Within TPSS, HfSc2N2 in Immm, orthorhombic is found to have a density of states within about 0.4 eV of the Fermi energy of 0.465 states/eV per atom. LuBaO6I in P312, trigonal (+3% biaxial strain parallel to (0001)) was studied in HSE06, where its softest optical mode frequency at q = 0 (negative if unstable) equals 85.04 cm^-1. Within PBEsol, AlGa3N2P2 in R3m, rhombohedral is found to have a softest optical mode frequency at q = 0 (negative if unstable) of 66.41 cm^-1. Within HSE06+BSE, BiTaNa2O6 in R3, rhombohedral (-0.8% biaxial strain parallel to (0001)) is found to have an EB of the lowest-lying direct exciton of 0.391 eV and a 589 nm refractive index with excitonic contributions included of 2.449. Within r2SCAN, NaKCs2OI2 in Immm, orthorhombic is found to have a maximum phonon frequency at Γ (simulation cell) of 273.5 cm^-1. Zn3Mg3S2Se4 in Cm, monoclinic (+1% [010] uniaxial strain) was studied in LDA, where its calculated bandgap energy equals 1.74 eV. Ga2AgPd2 in P-3m1, trigonal was studied in HSE06, where its E_form equals -0.46 eV/atom. RuSrTeO6 in P312, trigonal (P = 20 GPa) was studied in MACE-MPA-0 (machine-learned potential), where its volume per atom equals 12.4 Å³/atom. Within HSE06, zincblende AlN (uniaxial [001] strain of +4.5%, laterally clamped) is found to have a calculated Eg^dir of 5.075 eV. Experiment gives AlN (F-43m) a smallest direct gap of 5.93 eV (film, spectroscopic ellipsometry). Within r2SCAN+rVV10, CoAg3 in I4/mmm, tetragonal (remark: not the ground state) is found to have a volume per atom of 15.8 Å³/atom. Within vdW-DF2, AlGaSe2 in P-6m2, hexagonal is found to have a softest optical mode frequency at q = 0 (negative if unstable) of 20.36 cm^-1. BaCsCl3 in P4/mbm, tetragonal was studied in PBEsol+D3, where its volume per atom equals 38.1 Å³/atom.